{"formula": "C3N6Pr2", "sg": "C2/m", "xc": "r2SCAN+rVV10", "bulk elastic modulus [GPa]": 99}
{"formula": "1T-CrSe2", "xc": "r2SCAN+rVV10", "cell volume per atom [Å³/atom]": 20.3}
{"formula": "Ti3CBi", "sg": "Cmcm", "xc": "the bands' velocities (r2SCAN, with PBEsol's spin-orbit correction)", "ħω_p (r2SCAN, incl. any SOC correction) [eV]": 2.89}
{"formula": "CaPd4Te2", "sg": "P42/mnm", "case": "compare: mixture", "xc": "PBEsol against the same mixture relaxed again", "ΔE vs. competing-phase mixture (PBEsol) [meV atom⁻¹]": -1}
{"formula": "Ba2Cu2O10PtSrY2", "sg": "C2/m", "xc": "Boltzmann equation in the hybrid HSE06", "remark": "without scattering by spins", "max/min LTC anisotropy at 300 K (DFT-HSE06 + BTE)": 1.54, "HSE06-BTE phonon thermal conductivity at 300 K, minimised over all directions [W/mK]": 2.52, "HSE06 lattice thermal conductivity κ_lat at 300 K, averaged over x, y and z [W/mK]": 3.39}
{"formula": "CuAu-ordered GaAs0.5P0.5(100) surface", "xc": "r2SCAN meta-GGA", "surface formation energy [J/m²]": 0.80}
{"formula": "Cu2GeS2Te2Zn", "sg": "Fmm2", "xc": "r2SCAN+rVV10", "modulus of rigidity [GPa]": 29, "modulus of elasticity in tension [GPa]": 77}
{"formula": "Cu4InMn(10-13) surface", "sg": "P63mc", "xc": "r2SCAN meta-GGA", "surface formation energy [J/m²]": 1.51}
{"formula": "Mg5Te4S", "sg": "I-4m2", "xc": "an optimally tuned hybrid with spin-orbit coupling", "calculated band-gap energy [eV]": 3.73}
{"formula": "BiLa3O7", "sg": "Cmcm", "xc": "r2SCANh", "high-frequency dielectric constant": 4.30, "min ω_opt(Γ) [cm⁻¹]": 63, "highest phonon frequency at Γ with the non-analytical term correction [cm⁻¹]": 670}
{"formula": "Cl2I2Ta(013) surface", "sg": "Immm", "xc": "r2SCAN+rVV10", "surface formation energy [J/m²]": 0.16}
{"formula": "Ca4ZnO5", "sg": "I4", "xc": "a fit to the RPA's screening (on r2SCAN's bands)", "inverse screening length [Å⁻¹]": 1.45}
{"formula": "Na2USe3", "sg": "C2/m", "xc": "r2SCAN+U", "remark": "the magnetic order is undecided", "site magnetic moment (max.) [Bohr magnetons]": 2.01, "μ_0M_s [T]": 0.15, "ferromagnetic stabilization energy relative to the lowest competing magnetic order [meV per magnetic atom]": 0.0}
{"formula": "ThAuSi", "sg": "P-6m2", "xc": "r2SCAN meta-GGA", "bulk elastic modulus [GPa]": 129}
{"formula": "CInNbV", "sg": "P-3m1", "xc": "r2SCAN meta-GGA", "mass per unit volume [g/cm³]": 7.67, "energy above the lowest-energy combination of other phases [meV atom⁻¹]": 17, "cohesive energy [eV/atom]": 5.74, "density of states at the Fermi energy [per eV per atom]": 0.58}
{"formula": "CdClHgP", "sg": "Pna21", "xc": "r2SCAN+rVV10", "mass per unit volume [g/cm³]": 5.45, "energy above the lowest-energy combination of other phases [meV atom⁻¹]": 80, "cohesive energy [eV/atom]": 2.26}
{"formula": "monoclinic Cu2S3Si", "sg": "Cc", "xc": "HSE06 hybrid DFT", "calculated minimum vertical gap between the valence and conduction bands [eV]": 2.52, "mass per unit volume [g/cm³]": 3.90, "energy above the lowest-energy combination of other phases [meV atom⁻¹]": -28, "observed": "band gap = 2.56 eV (powder), density = 3.63 g/cm³ (low-temperature)"}
{"formula": "Ga3O7SrY", "sg": "Cmm2", "xc": "r2SCAN+rVV10", "formation energy from the elements [eV/atom]": -2.71}
{"formula": "BiSe2Y3", "sg": "P-3m1", "xc": "r2SCAN meta-GGA", "magnetic moment per atom [μB per atom]": 0.00}
{"formula": "O4SrU", "sg": "R-3m", "xc": "r2SCAN meta-GGA", "BTE-calculated LTC along the a axis at 300 K using r2SCAN [W/mK]": 8.16, "b-axis κ_l at T = 300 K obtained by solving the BTE with the r²SCAN functional [W/mK]": 8.16, "lattice thermal conductivity κ_L in the c direction at 300 K from the phonon BTE with the r2SCAN functional [W/mK]": 8.00, "r2SCAN BTE mean free path Λ_50 at 50% thermal conductivity accumulation at 300 K [nm]": 19.7, "Tr(κ_L)/3 of the isotopically pure material at 300 K (BTE, r2SCAN functional) [W/mK]": 8.12, "4-phonon to total scattering rate ratio for heat-carrying modes (phonon BTE, r2SCAN, 300 K) [%]": 4.2}
{"formula": "ScTiO", "sg": "P4/nmm", "xc": "r2SCAN meta-GGA", "formation energy from the elements [eV/atom]": -2.11}
{"formula": "CdHg2STe2", "sg": "Imm2", "case": "temperature: 300", "xc": "r2SCAN+rVV10", "remark": "without scattering by electrons", "phonon thermal conductivity κ_ph in the direction where it is highest, from the Boltzmann equation with r2SCAN at 300 K [W/mK]": 0.63, "Tr(κ_L)/3 of the isotopically pure material at 300 K (BTE, r2SCAN functional) [W/mK]": 0.51, "BTE-calculated LTC along the a axis at 300 K using r2SCAN [W/mK]": 0.63, "b-axis κ_l at T = 300 K obtained by solving the BTE with the r²SCAN functional [W/mK]": 0.41, "lattice thermal conductivity κ_L in the c direction at 300 K from the phonon BTE with the r2SCAN functional [W/mK]": 0.48}
{"formula": "CaSb2Zn2(10-11) surface", "sg": "P-3m1", "xc": "r2SCAN meta-GGA", "surface formation energy [J/m²]": 0.35}
{"formula": "BaBi3Fe3TiO12", "sg": "R3", "xc": "r2SCAN+U", "min. optical phonon freq. [cm⁻¹]": 48}